At the r2SCAN level, cubic Hg<sub>4</sub>SeF<sub>6</sub> in Fd-3m shows a computed band gap of 0.95 eV.

According to r2SCANh, Mg4ZnO5 in C2/m has a computed band gap of 5.35 eV.

According to HSE06, rhombohedral lutetium indium iridium sulfide LuInIr<sub>2</sub>S<sub>6</sub> in R3 has a computed band gap of 1.77 eV.

At the r2SCAN+rVV10 level, KSrCl3 in R3c shows a computed band gap of 5.92 eV.

At the r2SCAN+rVV10 level, rhombohedral lithium rhenium nitride LiReN<sub>2</sub> in R-3m shows a computed band gap of 0.42 eV.

According to HSE06, SrCaBrClF2 in P4mm has a computed band gap of 6.69 eV.

According to r2SCAN, cubic Ba<sub>2</sub>PdTeO<sub>6</sub> in Fm-3m has a computed band gap of 0.53 eV.

According to r2SCAN+U, tetragonal rubidium copper manganese fluoride Rb<sub>2</sub>CuMnF<sub>6</sub> in I4/mmm has a computed band gap of 0.52 eV.

At the HSE06 level, tetragonal Cs<sub>4</sub>ICl<sub>3</sub> in P4/mmm shows a computed band gap of 4.76 eV.

According to r2SCAN+rVV10, Tl2Hg3Se3S in Cc has a computed band gap of 1.42 eV.

According to HSEsol, monoclinic strontium copper scandium sulfide SrCuScS<sub>3</sub> in P2<sub>1</sub>/m has a computed band gap of 1.41 eV. As measured, SrCuScS3 (Cmcm) has a band gap of 2.24 eV (powder, diffuse reflectance).

At the r2SCAN+U level, tetragonal BaMnSbF in P4/nmm shows a computed band gap of 1.35 eV.